DFT results

r²SCAN predicts that PdPtCuSn (space group I4̄m2) has an average QTAIM charge of Pd of -0.32 e, an average QTAIM charge of Pt of -0.80 e, an average QTAIM charge of Cu of 0.24 e and an average QTAIM charge of Sn of 0.89 e.

r²SCAN+U predicts that Ca3V2O7 (space group Cm) has a largest on-site spin moment (sphere-integrated) of 0.77 Bohr magnetons and an altermagnetic stabilisation energy, min E_other − min E_AM of -4.7 meV per magnetic atom.

r²SCAN predicts that CaRh₂CuB (space group P4/mmm) has a bulk modulus of 149 GPa.

r²SCAN+rVV10 predicts that NiAuTe₂ (space group R3̄m) has a mean Ni Bader volume of 12.2 Å3, a mean Au Bader volume of 31.0 Å3 and a mean Te Bader volume of 27.7 Å3.

r²SCAN+U gives CsPuF₅ (space group C2/c) a magnetic moment per atom of 0.57 μB/atom.

r²SCAN gives FeCuAl₂ (space group P4/mmm) a real part of the dielectric function at 633 nm of -4.3 and an imaginary dielectric function ε_2(633 nm) of 19.

r²SCAN+rVV10 shifted to the HSE06 gap predicts that PrSI (space group R3̄m) has a long-wavelength limit of the optical refractive index n_∞ of 2.24, an electronic contribution to the dielectric constant of 5.02, a refractive index at a wavelength of 589 nm of 2.35, a birefringence Δn at long wavelengths of 0.055, a birefringence Δn at 589 nm of 0.067 and a V-number of 16.

r²SCAN predicts that BiAlSbO₆ (space group P3̄1c) has an E_f of -1.86 eV per atom.

r²SCAN predicts that Mg₂ZnWO₆ (space group R3) has a hydrostatic pressure coefficient of the energy gap of 1.2 meV/GPa, a calculated bandgap volume deformation potential α_V of -0.18 eV, a calculated rate of change of the minimum vertical gap with the natural logarithm of volume of -0.37 eV and an inverse volume compressibility of 149 GPa.

r²SCAN+rVV10 gives C16H8S3 (space group Pmn21) an electron effective mass along [001] of 3.2 m_e and an electron mass parallel to the b-axis of 10 m_e.

r²SCAN+rVV10 gives CsTlAgBr3 (space group P21/m) an energy above the hull (EAH) of 63 meV per atom, an E_coh of 2.89 eV per atom, a density ρ of 5.06 g/cc and a DFT+SOC formation energy of -1.064 eV per atom.

r²SCAN predicts that Pd5PtAs (space group P4/mmm) has an electric field gradient V_zz at As of 2.23 ×10²¹ V/m², a η_Q(As) of 0.00, a magnitude of e²qQ/h at the As site of 16.8 MHz and a frequency of the uppermost As NQR line of 8.40 MHz.

r²SCAN predicts that TmAl2 (space group Fd-3m) has a bulk modulus of 90 GPa.

r²SCAN predicts that Sc₂MgPt₂ (space group P4/mbm) has an imaginary part of the interband dielectric function at 3 eV of 12 and an imaginary part of the interband dielectric function at 5 eV of 8.0.

r²SCAN predicts that SrPtAs₂ (space group P2/m) has a magnitude of e²qQ/h at the As site of 137 MHz and a frequency of the uppermost As NQR line of 69.0 MHz.

r²SCAN+rVV10 predicts that CuTe3 (space group R-3m) has an electric field gradient V_zz at Cu of 0.27 ×10²¹ V/m², a η_Q(Cu) of 0.00, a magnitude of e²qQ/h at the Cu site of 1.45 MHz and a frequency of the uppermost Cu NQR line of 0.723 MHz.

In experiments on Na2Zn2S3 (C2/c), the band gap is 3.6 eV (powder, diffuse reflectance). r²SCAN gives Na₂Zn₂S₃ (space group C2/c) a calculated minimum vertical gap between the valence and conduction bands of 2.82 eV.

r²SCAN predicts that LaCu₂Al (space group P6₃/mmc) has an average QTAIM charge of La of 1.40 e, an average QTAIM charge of Cu of -1.20 e and an average QTAIM charge of Al of 1.01 e.

r²SCAN+U gives CuNiF₅ (space group P1̄) an electron DOS effective mass of 8.4 m_e, an effective conduction band density of states (300 K) of 6.1e+20 cm^-3, a separation between the lowest conduction band and the next one of the same spin of 0.12 eV, a hole effective mass of 0.48 m_e, a density of states effective mass of holes of 0.70 m_e and a valence-band effective DOS at 300 K of 1.5e+19 cm^-3.

r²SCAN predicts that La2Pd3Si (space group Fmmm) has a real part of the dielectric function at 633 nm of -4.3 and an imaginary dielectric function ε_2(633 nm) of 13.

r²SCAN gives Mo₂Pd₄Pt₃ (space group P1̄) an imaginary part of the interband dielectric function at 3 eV of 21 and an imaginary part of the interband dielectric function at 5 eV of 6.3.

r²SCAN gives Y2Pt3GaGe4 (space group P-4m2) an imaginary part of the interband dielectric function at 0.5 eV of 44, an imaginary part of the interband dielectric function at 0.75 eV of 36, an imaginary part of the interband dielectric function at 1 eV of 26, an imaginary part of the interband dielectric function at 1.25 eV of 21, an imaginary part of the interband dielectric function at 1.5 eV of 23 and an imaginary part of the interband dielectric function at 2 eV of 18.

r²SCAN+rVV10 shifted to the HSE06 gap gives K₂Er₂HfSe₆ (space group C2/m) (remark: 4f levels left out) a calculated absorption onset energy minus bandgap of 0.86 eV, an absorption threshold for vertical transitions at α = 10 μm⁻¹ of 3.28 eV, an absorption coefficient at 589 nm from direct transitions of 0.00 per μm and a maximum theoretical PV efficiency for a 0.5-micrometer-thick absorber (direct absorption only) of 2.3 %.

r²SCAN shifted to the HSE06 gap gives Fr₂NaAcF₆ (space group Fm3̄m) an absorption threshold for vertical transitions at α = 10 μm⁻¹ of 8.99 eV, an absorption coefficient at 589 nm from direct transitions of 0.00 per μm and a maximum theoretical PV efficiency for a 0.5-micrometer-thick absorber (direct absorption only) of 0.0 %.